A Li<sub>Zn</sub> center in ZnCdI<sub>4</sub> in P-4m2, no. 115 (1-in-4 replacement) was studied in HSE06+D3(BJ), where its calculated largest gap near E<sub>F</sub> equals 3.249 eV and its calculated occupied-unoccupied gap equals 0.000 eV.
Within PBEsol, a V<sub>Na</sub> (q = 0) center in InNaK<sub>2</sub>Br<sub>4</sub> in P2/m, no. 10 (32-atom host supercell) is found to have a calculated largest gap near E<sub>F</sub> of 2.634 eV and a calculated occupied-unoccupied gap of 0.000 eV.
Within Hartree-Fock, Ga<sub>2</sub>In<sub>4</sub>PAs<sub>5</sub> in P1, no. 1 is found to have a calculated largest gap near E<sub>F</sub> of 5.980 eV and a calculated occupied-unoccupied gap of 5.980 eV.
Within HSE12s, a Mn<sub>Cu</sub> center in cubic Cu<sub>3</sub>N (1-in-24 replacement) (remark: doubtful: the moment doesn't fit the electron count, so bands are partly filled on this k-mesh) is found to have a calculated largest gap near E<sub>F</sub> of 0.831 eV, a calculated occupied-unoccupied gap of 0.000 eV, a total spin magnetic moment of the cell of 4.5 μ_B and a highest spin magnetic moment among all atomic sites of 3.965 μ_B. Measurements on undoped Cu3N (Pm-3m) find a band gap of 1.75 eV.
An Ir dopant on a Bi site (site 2 of 2) in rhombohedral BaBiO3 in R-3 (1 in every 8 substituted) was studied in HISS, where its calculated largest gap near E<sub>F</sub> equals 1.053 eV, its calculated occupied-unoccupied gap equals 1.053 eV, its total spin magnetic moment of the cell equals 2 μ_B and its highest spin magnetic moment among all atomic sites equals 1.173 μ_B.
An Al<sub>Co</sub> center in CoLi<sub>2</sub>GeS<sub>4</sub> in Pc, no. 7 (1-in-4 replacement) was studied in r2SCAN, where its calculated largest gap near E<sub>F</sub> equals 0.402 eV and its calculated occupied-unoccupied gap equals 0.159 eV.
BiAuCs<sub>2</sub> in Cmcm, no. 63 was studied in HLE16, where its calculated largest gap near E<sub>F</sub> equals 1.561 eV and its calculated occupied-unoccupied gap equals 1.561 eV.
A Cs<sub>Rb</sub> center in PdRb<sub>2</sub>H<sub>4</sub> in I4/mmm, no. 139 (1-in-8 replacement) was studied in HISS, where its calculated largest gap near E<sub>F</sub> equals 4.300 eV and its calculated occupied-unoccupied gap equals 4.300 eV.
Within DSH, an Au<sub>Ga</sub> center in wurtzite GaN in P6<sub>3</sub>mc, no. 186 (dopant: Au, 5.56%) is found to have a calculated largest gap near E<sub>F</sub> of 0.844 eV, a calculated occupied-unoccupied gap of 0.000 eV, a total spin magnetic moment of the cell of 2 μ_B and a highest spin magnetic moment among all atomic sites of 0.484 μ_B. In experiments on undoped GaN (wurtzite, P63mc), the band gap is 3.4 eV (optical).
ZnAg<sub>2</sub>SiO<sub>4</sub> in Pc, no. 7 was studied in DD-PBE0, where its calculated largest gap near E<sub>F</sub> equals 2.567 eV and its calculated occupied-unoccupied gap equals 2.567 eV.
AlGa<sub>6</sub>P<sub>7</sub> in R3m, no. 160 was studied in revPBE0, where its calculated largest gap near E<sub>F</sub> equals 3.014 eV and its calculated occupied-unoccupied gap equals 3.014 eV.
A Mo<sub>Mg</sub> center (site 2 of 2) in clinoenstatite-type MgGeO<sub>3</sub> (dopant: Mo, 8.33%) was studied in HSE06 (remark: doubtful: the moment doesn't fit the electron count, so bands are partly filled on this k-mesh), where its calculated largest gap near E<sub>F</sub> equals 2.172 eV, its calculated occupied-unoccupied gap equals 0.000 eV, its total spin magnetic moment of the cell equals 2.5 μ_B and its highest spin magnetic moment among all atomic sites equals 1.919 μ_B. As measured, undoped MgGeO3 (Pbca) has an optical gap of 5.68 eV (polycrystal, 295 K, diffuse reflectance).
Within r2SCAN, Ca3C3Cl2 in Cmcm is found to have a calculated largest gap near E<sub>F</sub> of 1.540 eV and a calculated occupied-unoccupied gap of 1.540 eV.
Within HSE06, an isolated sheet of GaInTe<sub>2</sub> is found to have a calculated largest gap near E<sub>F</sub> of 2.022 eV and a calculated occupied-unoccupied gap of 2.022 eV.
Cu substituting for Cd (site 2 of 2) in Cd2B2O5 in P-1 (1 in 8) was studied in HSE06, where its calculated largest gap near E<sub>F</sub> equals 3.970 eV, its calculated occupied-unoccupied gap equals 3.970 eV, its total spin magnetic moment of the cell equals 1 μ_B and its highest spin magnetic moment among all atomic sites equals 0.784 μ_B.
A Nb<sub>Ge</sub> center in alpha-cristobalite GeO<sub>2</sub> in P4<sub>1</sub>2<sub>1</sub>2, no. 92 (1-in-8 replacement) was studied in PBEsol, where its calculated largest gap near E<sub>F</sub> equals 3.442 eV and its calculated occupied-unoccupied gap equals 0.000 eV. In the lab, undoped GeO2 (rutile, P42/mnm) shows a band gap of 4.68 eV.
A Pb<sub>Si</sub> center in davemaoite (CaSiO<sub>3</sub>) in Pm-3m, no. 221 (1-in-8 replacement) was studied in r2SCAN, where its calculated largest gap near E<sub>F</sub> equals 3.027 eV and its calculated occupied-unoccupied gap equals 3.027 eV.
Within PBE0, In<sub>4</sub>PAs<sub>3</sub> in Pmn2<sub>1</sub>, no. 31 is found to have a calculated largest gap near E<sub>F</sub> of 1.236 eV and a calculated occupied-unoccupied gap of 1.236 eV.
Within evGW@r2SCAN, a N<sub>O</sub> center in SrHOBr in C2/m, no. 12 (1-in-8 replacement) (remark: doubtful) is found to have a calculated largest gap near E<sub>F</sub> of 4.956 eV.
An Ir<sub>Ti</sub> center in TiBaO<sub>3</sub> in Amm2, no. 38 (dopant: Ir, 12.5%) was studied in PBEsol, where its calculated largest gap near E<sub>F</sub> equals 1.184 eV and its calculated occupied-unoccupied gap equals 0.000 eV. As measured, TiBaO3 (P4mm) has a band gap of 3.2 eV (undoped).
Within N12-SX, MnAlSi in I4mm is found to have a calculated largest gap near E<sub>F</sub> of 2.177 eV and a calculated occupied-unoccupied gap of 2.177 eV.
Within r2SCAN, a Cs<sub>K</sub> center in Ru<sub>2</sub>NaKO<sub>6</sub> in C2/c, no. 15 (1-in-4 replacement) (remark: not the ground state) is found to have a calculated largest gap near E<sub>F</sub> of 0.907 eV.
Within HISS, K2YBiS4 in P2/m is found to have a calculated largest gap near E<sub>F</sub> of 3.092 eV and a calculated occupied-unoccupied gap of 3.092 eV.
Within HISS, Sb substituting for Te in CsAcTe2 in R-3m (25% Sb) (remark: doubtful: the moment doesn't fit the electron count, so bands are partly filled on this k-mesh) is found to have a calculated largest gap near E<sub>F</sub> of 0.890 eV, a calculated occupied-unoccupied gap of 0.000 eV, a total spin magnetic moment of the cell of 0.778 μ_B and a highest spin magnetic moment among all atomic sites of 0.571 μ_B.
AlGa<sub>7</sub>P<sub>4</sub>As<sub>4</sub> in P3m1, no. 156 was studied in HSE06, where its calculated largest gap near E<sub>F</sub> equals 1.723 eV and its calculated occupied-unoccupied gap equals 1.723 eV.
A W<sub>Cr</sub> center (site 2 of 2) in Cr<sub>2</sub>AgScO<sub>8</sub> in I-4m2, no. 119 (1-in-6 replacement) was studied in HSE06, where its calculated largest gap near E<sub>F</sub> equals 1.527 eV and its calculated occupied-unoccupied gap equals 1.527 eV.
A sheet of Pt2SSe3 was studied in HISS+SOC, where its calculated largest gap near E<sub>F</sub> equals 2.172 eV and its calculated occupied-unoccupied gap equals 2.172 eV.
Hf4S3Se5 in P3m1 was studied in HSE06+D3(BJ), where its calculated largest gap near E<sub>F</sub> equals 1.074 eV and its calculated occupied-unoccupied gap equals 1.074 eV.
A Sn<sub>Sb</sub> center (site 2 of 2) in Mg<sub>2</sub>NaCsSb<sub>2</sub> in P4mm, no. 99 (1-in-8 replacement) was studied in HISS (remark: doubtful), where its calculated largest gap near E<sub>F</sub> equals 0.780 eV and its total spin magnetic moment of the cell equals 1 μ_B.
A V<sub>Cd</sub> (q = 0) center (site 2 of 2) in ZnCd<sub>4</sub>Te<sub>5</sub> in I-4m2, no. 119 (30-atom host supercell) was studied in SOGGA11 (remark: doubtful: the moment doesn't fit the electron count, so bands are partly filled on this k-mesh), where its calculated largest gap near E<sub>F</sub> equals 1.869 eV and its calculated occupied-unoccupied gap equals 0.000 eV. Experimentally, Cd0.8Zn0.2Te (alloy, F-43m) has an optical gap of 1.57 eV (300 K, transmission cut-on energy, optical transmission).
An Au<sub>Be</sub> center in ZnBe<sub>3</sub>Te<sub>4</sub> in P-43m, no. 215 (1-in-12 replacement) was studied in r2SCAN+D3(BJ), where its calculated largest gap near E<sub>F</sub> equals 1.899 eV and its calculated occupied-unoccupied gap equals 0.000 eV.
Rb substituting for Cs in CsCaHF2 in P4/mmm (1 in 8) was studied in r2SCAN, where its calculated largest gap near E<sub>F</sub> equals 4.872 eV and its calculated occupied-unoccupied gap equals 4.872 eV.